When AuRhS₂ (space group R3̄m) is calculated with r²SCAN-L, the direction-averaged hole mass mh (harmonic mean) is 0.941 m_e.

We ran DFT-LDA on In₅P₄As (space group I4̄m2) and found that its shear sound speed (polycrystalline) is 2.546 km/s and its Debye temperature (elastic) is 287.7 K.

We ran r2SCAN meta-GGA on La3AlC (space group Pm-3m) and found that its volume is 28.4 Å³/atom.

We ran PET-OMat-S+D3(BJ) (machine-learned potential) on 2H beta-GaSe (-1% biaxial strain parallel to (101̄0)) (remark: without LO-TO splitting) and found that its highest-frequency Γ mode without LO–TO splitting is 302 1/cm. In experiments on unstrained GaSe (hexagonal layered (beta), P63/mmc), the highest zone-centre phonon is 306.4 cm⁻¹ (single crystal, Raman scattering).

When HfPbO4 (space group P-421m) (on the lattice of HfSnO4) is calculated with r2SCAN meta-GGA, the average nearest-neighbour interatomic distance is 2.051 Å and the mean distance between the lead site and the 6 closest atoms is 2.116 Å.

When YSc₄GaN₆ (space group P3̄m1) is calculated with PET-OMAD-S (machine-learned potential), the compression modulus is 195 GPa.

We ran DFT-LDA on CaAl₂S₄ (space group R3̄m) and found that its direction-averaged hole mass mh (harmonic mean) is 0.770 m_e, its GH is 21.62 GPa, its modulus of elasticity (Hill average) is 55.75 GPa, its C11 is 97.86 GPa and its C12 is 39.33 GPa.

We ran PET-OMAD-S+D3(BJ) (machine-learned potential) on rock-salt NaBr and found that its volume is 24.5 Å³/atom. Experiment gives it a volume of 26.64 Å³/atom (diffraction).

We ran DFT (PBEsol) on Mo₃Cu (space group Pm3̄n) and found that its E_form is 0.13 eV/atom.

When MoCu₂Al (space group P4/mmm) is calculated with DFT (PBEsol) (remark: without LO-TO splitting), the highest-frequency Γ mode without LO–TO splitting is 368 1/cm.

When FeRh3Al2 (space group P4/mmm) is calculated with DFT (PBEsol), the magnetic moment per atom is 0.69 μB per atom.

When ZrNb₂WS₈ (space group P3m1) is calculated with r²SCAN+D3(BJ) (remark: doubtful: two programs disagree under rVV10), the density of electronic states g(E) within roughly 0.4 eV on either side of the Fermi level is 0.420 states/eV per atom.

When NaLi2SeCl (space group I4mm) is calculated with vdW-DF2, the volume is 23.1 Å³/atom.

When rock-salt ZrC (-3% biaxial strain parallel to (110)) is calculated with HSE06 hybrid DFT, the min. optical phonon freq. at Γ (imag. as negative) is 388.9 1/cm.

We ran SevenNet-0 (machine-learned potential) on PbCdSn₂Se₄ (space group Pmmm) (+2.25% [100]/[010] shear strain) and found that its min. optical phonon freq. at Γ (imag. as negative) is -57.33 1/cm.

We ran HISS+SOC on Mo₃Te₂SSe₃ (space group Cm) (remark: doubtful: it includes the strain energy of another functional's geometry) and found that its energy of mixing ΔE_mix (reference states: MoSSe and MoTeSe, both in space group Cm) is 1.054 meV atom⁻¹.

When CuAlC₄N₄ (space group P4̄3m) is calculated with r2SCAN meta-GGA, the volume is 19.7 Å³/atom.

We ran r2SCAN meta-GGA on Ir3Ga2Al (space group P4/mmm) and found that its a is 3.014 Å, its lattice parameter c is 9.051 Å, its crystal density is 15.01 g/cm³, its average nearest-neighbour interatomic distance is 2.608 Å, its min. Ir–1NN distance is 2.599 Å and its maximum distance from Ir to its first-shell neighbors is 2.617 Å.

When Fr₂Na₃ICl₄ (space group Cm) is calculated with r2SCAN meta-GGA, the static k value is 6.5.

When CdHgSeTe (space group P3m1) is calculated with PET-OMat-S (machine-learned potential), the min. optical phonon freq. at Γ (imag. as negative) is 21.65 1/cm.

When KAgC2 (space group P4/mmm) (-2.25% biaxial strain in the (110) plane) is calculated with HSE06 hybrid DFT (remark: without LO-TO splitting), the highest-frequency Γ mode without LO–TO splitting is 2113 1/cm. In the lab, unstrained KAgC2 (P4/mmm) shows a highest zone-centre phonon of 1963 cm⁻¹ (Raman).

We ran PET-MAD-S 1.6 (machine-learned potential) on CaCuZn2 (space group R3m) and found that its volume is 19.6 Å³/atom.

When Ba₂LaNbO₆ (space group C2/m) (-2% uniaxial deformation along [100]) is calculated with DFT (PBEsol), the theoretical minimum direct band gap is 3.223 eV.

We ran DFT (PBEsol) on BaYF5 (space group P4/mmm) (-2.25% biaxial strain in the (001) plane, other dimensions held) and found that its min. optical phonon freq. at Γ (imag. as negative) is 97.98 1/cm, its average high-frequency dielectric constant is 2.776, its n_avg (long-wavelength limit, mean over directions) is 1.666 and its optical anisotropy Δn (ne − no) is -0.022.

When Au₆AgPd (space group Cmmm) is calculated with DFT (PBEsol), the volume is 16.6 Å³/atom.

When VTa2B2 (space group P4/mbm) is calculated with DFT-LDA, the density of electronic states g(E) within roughly 0.2 eV on either side of the Fermi level is 0.315 states/eV per atom.

We ran SevenNet-0 (machine-learned potential) on Sc2CS (space group R3m) (-1% biaxial strain in the (0001) plane) (remark: without LO-TO splitting) and found that its highest-frequency Γ mode without LO–TO splitting is 509 1/cm.

We ran SevenNet-0 (machine-learned potential) on BaRh₂Mg₃ (space group P6/mmm) (remark: doubtful: it relaxed to a cell whose proportions differ from the given one's by over 8%) and found that its compression modulus is 63 GPa.

We ran PBEsol+D3(BJ) on Be (space group P63/mmc) and found that its volume is 7.5 Å³/atom. Experimentally, it has a volume of 8.11 Å³/atom (diffraction).

We ran DFT (PBEsol) on Nb₄CN (space group C2/m) and found that its E_form is -0.77 eV/atom.

We ran DFT (PBEsol) on HfInS (space group P4/nmm) and found that its ρ × λ parallel to the c axis is 36.79 10⁻¹⁶ Ω m².

We ran DFT (PBEsol) on InSc₃O₆ (space group R3̄) (remark: doubtful) and found that its electron effective mass m* is 0.60 m_e.